DFT results

We ran vdW-DF-C09 on the (11-20) surface of InAlSbAs (P3m1) (19.7 Å film) and found that its electron affinity χ is 4.36 eV. We ran DFT (PBE) on the RuNiGeSi (001) surface (P2_1) (4.7 Å slab) and found that its theoretical VBM–CBM gap is 0.00 eV. When the Cs2InAlBr4Cl2 (100) surface (I4/mmm) (7.9 Å slab) is calculated with DFT (PBEsol) (remark: doubtful: the cells may differ in a second way, such as a distortion that only some of them made, so their differences needn't come from the stated change), the surface energy is 0.05 J/m². We ran DFT (PBE) on the InB2Sb3 (100) surface (Imm2) (7.9 Å slab) and found that its electron affinity χ is 4.31 eV. We ran DFT (PBEsol) on the Sn3SeTe2 (10-10) surface (P-3m1) (15.1 Å slab) and found that its mean nearest-neighbour (NN) spacing is 2.943 angstrom, its film thickness t from the outermost nuclear positions is 14.00 angstrom and its min. internuclear distance is 2.790 angstrom. As measured, ZnSe (F-43m) has a surface energy of 0.6 J/m² ((110) face, fracture energy, fracture experiments). We ran rev-vdW-DF2 on the wurtzite ZnSe (10-10) surface (6.9 Å slab) (remark: doubtful: it includes the strain energy of another functional's geometry) and found that its surface energy is 0.42 J/m². We ran PBEsol+D3 on a neutral Ga vacancy (site 3 of 7) in InGa7As8 (P1) (32 atoms per supercell) (remark: doubtful) and found that its net μ_spin per cell is 0.300 Bohr magnetons and its maximum spin magnetic moment on a single atom is 0.088 Bohr magnetons. We ran rSCAN on TaNbO5 (Pmc21) (remark: doubtful: it includes the strain energy of another functional's geometry) and found that its ΔE_mix vs. Pbam Ta2O5 and Pbam Nb2O5 is 2.025 meV per atom. We ran DFT-LDA on Ta2VN3 (P-6) (under -2.25% of biaxial strain in the (0001) plane) (remark: doubtful) and found that its density of states within about 0.4 eV of the Fermi energy is 0.196 states/eV per atom. We ran r2SCAN meta-GGA on a neutral Rh-on-Pb antisite defect (8-fold site) in Rh3Pb2Se2 (R-3m) (28 atoms per supercell) and found that its average nearest-neighbor outward relaxation at the defect site is -0.060 angstrom and its max. displacement of host atoms is 0.184 angstrom. Experimentally, CrSi (P213) has a volume of 12.33 Å³/atom (diffraction). When CrSi (P213) is calculated with DFT (PBEsol), the volume is 11.8 A^3/atom. When the Ga5NP3As (100) surface (Imm2) (3.8 Å slab) is calculated with DFT-LDA, the ionization potential is 5.23 eV. We ran DFT (PBE) on Fe2Ni (Immm) and found that its density of states within about 0.2 eV of the Fermi energy is 0.750 states/eV per atom, its average band velocity magnitude at E_F is 3.430 10⁵ m/s, its spin polarization ratio near the Fermi energy is -58.69 % and its maximum spin magnetic moment on a single atom is 2.608 Bohr magnetons. When a 2D slab of ZrMo2O8 (P-3m1) (2-layer-thick film) is calculated with r²SCAN+rVV10, the theoretical VBM–CBM gap is 3.64 eV. In experiments on unstrained KZnP (P63/mmc), a = 4.09, c = 10.14 Å (diffraction). We ran DFT (PBE) on KZnP (P6_3/mmc) (at a (0001) biaxial strain of -1%) and found that its cell length a is 4.053 angstrom and its unit-cell edge length c is 10.31 angstrom. We ran DFT-LDA on the epsilon-TiO (10-10) surface (7.1 Å slab) and found that its surface energy is 2.38 J/m². When the CaMgSi (11-20) surface (P-6m2) (11.4 Å slab) is calculated with DFT (PBE), the density of states within about 0.2 eV of the Fermi energy is 0.559 states/eV per atom. When a 2D slab of Mo4SeS3Te4 is calculated with DFT (PBEsol), the average in-plane Young's modulus Y_2D is 107.6 N/m. When a neutral Cu interstitial in LiNbF6 (R-3) (under -2% of biaxial strain in the (0001) plane ({111} on the underlying cubic axes), 32-atom cell) is calculated with DFT (PBE), the net μ_spin per cell is 1 Bohr magnetons and the maximum spin magnetic moment on a single atom is 0.215 Bohr magnetons. When the (11-20) surface of ZnSiN2 (R3m) (7.7 Å film) is calculated with DFT (PBEsol), the surface energy is 1.29 J/m². When the MgIn2HfO6 (11-20) surface (P-3m1) (7.0 Å slab) is calculated with PET-OMAD-S (machine-learned potential), the surface energy is 0.86 J/m². When the L12 Fe3Ni (111) surface (4.0 Å slab) is calculated with EAM (force field), the surface energy is 1.61 J/m². We ran DFT (PBEsol) on Li4TeSeO8 (Amm2) and found that its E_f is -1.47 eV/atom. When Mg2ZnO3 (P-3m1) is calculated with SevenNet-0 (machine-learned potential), the volume is 9.8 A^3/atom. When In4As2PSb (I-4) is calculated with MACE-MPA-0 (machine-learned potential), the bulk modulus is 51 GPa. When the (11-20) surface of Ga3AlAs4 (R3m) (6.0 Å film) is calculated with DFT (PBEsol), the surface energy is 0.76 J/m². When C substituting for N (site 2 of 2) in β-Sn3N4 (P63/m) (1 in 16) is calculated with DFT (PBEsol), the net μ_spin per cell is 1 Bohr magnetons and the maximum spin magnetic moment on a single atom is 0.371 Bohr magnetons. When a neutral Sn vacancy (site 1 of 3) in Sn3Ge5 (R3m) (32-atom supercell, Ge-rich conditions) is calculated with DFT (PBE) (remark: doubtful: it includes the strain energy of another functional's geometry), the E_form is 1.66 eV. We ran r2SCAN meta-GGA on the NaAlSi (100) surface (P4/nmm) (16.4 Å slab) and found that its electron affinity χ is 3.39 eV. When a Nb atom occupying an Os lattice site in Li2PtOsO6 (R-3) (1/4 substitution) is calculated with PET-OMAD-S (machine-learned potential), the energy of substitution is -5.48 eV. We ran DFT (PBE) on Cd substituting for In (site 2 of 2) in Sc3In2Ga3 (P-6m2) (25% Cd) and found that its density of states within about 0.4 eV of the Fermi energy is 0.826 states/eV per atom. We ran DFT (PBEsol) on the Ti4CN (100) surface (I-4m2) (8.3 Å slab) and found that its surface energy is 2.04 J/m².